Computed values

We ran DFT-PBE on MoWGe₂Si₂ [Amm2, no. 38] (+1% biaxial strain in the (001) plane) and found that its computed VBM–CBM gap is 0.00 eV.

We ran hybrid DFT (HSE06) on Zn2SSe [P3m1] and found that its computed VBM–CBM gap is 2.65 eV.

We ran DFT-PBEsol on Be₄SeS₃ [P4̄3m, no. 215] and found that its computed VBM–CBM gap is 2.44 eV.

We ran DFT (LDA) on wurtzite indium(III) nitride [P6₃mc, no. 186] (-1.5% uniaxial strain along [0001]) (remark: doubtful: the gap is so narrow that the bands may be crossed or inverted) and found that its computed VBM–CBM gap is 0.02 eV. As measured, unstrained InN (P63mc) has a band gap of 0.7 eV (photoluminescence).